DFT results

compound	space group	case	functional	result	experimental value
GaZnY	P6₃mc	-	HSE12	near-Fermi-level density of states (DOS, window half-width ≈ 0.2 eV) 0.097 states/eV per atom; G_VRH 66.59 GPa; isotropic Young's modulus in the Voigt–Reuss–Hill (VRH) scheme 155.6 GPa; elastic constant C11 169.8 GPa; elastic constant C12 44.19 GPa; elastic constant C13 38.32 GPa	-
HgLaS₂	Pmma	-	r²SCAN	near-Fermi-level density of states (DOS, window half-width ≈ 0.2 eV) 0.573 states/eV per atom	-
Pb4SiGe3	P3m1	-	TM	near-Fermi-level density of states (DOS, window half-width ≈ 0.2 eV) 0.186 states/eV per atom	-
In₂Sr₄CaBaO₂	I4/mmm	-	optB88-vdW	near-Fermi-level density of states (DOS, window half-width ≈ 0.2 eV) 0.829 states/eV per atom	-
ZnMn₃C	Pm-3m	+1.2% (110) biaxial strain	BLYP	near-Fermi-level density of states (DOS, window half-width ≈ 0.2 eV) 0.651 states/eV per atom; spin polarization near the Fermi level -57.55 %; highest spin moment of any atom 2.524 Bohr magnetons	unstrained ZnMn3C (Pm-3m): ordered moment = 1.3 μB (powder, for Mn, 295 K, neutron diffraction)
Al₃Ir₂Lu	P6/mmm	-	LDA	near-Fermi-level density of states (DOS, window half-width ≈ 0.2 eV) 0.557 states/eV per atom	-
Ni₂LaMgAs₂	P-3m1	-	MS0	near-Fermi-level density of states (DOS, window half-width ≈ 0.2 eV) 0.444 states/eV per atom	-
B2 RhAl	Pm-3m	+1% uniaxial strain along [110]	HSE	near-Fermi-level density of states (DOS, window half-width ≈ 0.2 eV) 0.175 states/eV per atom; average vF 7.936 10⁵ m/s; E(ε) − E(0) 1.179 meV/atom; longitudinal stress in uniaxial tension (+) or compression (−) 2.980 GPa	-
GaScSr	P4/nmm	using the SrScSn cell parameters	HSE	near-Fermi-level density of states (DOS, window half-width ≈ 0.2 eV) 0.330 states/eV per atom	-
Au₄Ti	I4/m	+1.5% [100] uniaxial strain, lateral dimensions fixed	WC	near-Fermi-level density of states (DOS, window half-width ≈ 0.2 eV) 0.689 states/eV per atom	-
PdIn	P6₃/mmc	-	HSE	near-Fermi-level density of states (DOS, window half-width ≈ 0.2 eV) 0.306 states/eV per atom; average vF 10.16 10⁵ m/s	-
VPd7	I4/mmm	+1% uniaxial strain along [110]	r²SCAN	near-Fermi-level density of states (DOS, window half-width ≈ 0.2 eV) 0.867 states/eV per atom; E(ε) − E(0) 0.855 meV/atom; longitudinal stress in uniaxial tension (+) or compression (−) 1.949 GPa	-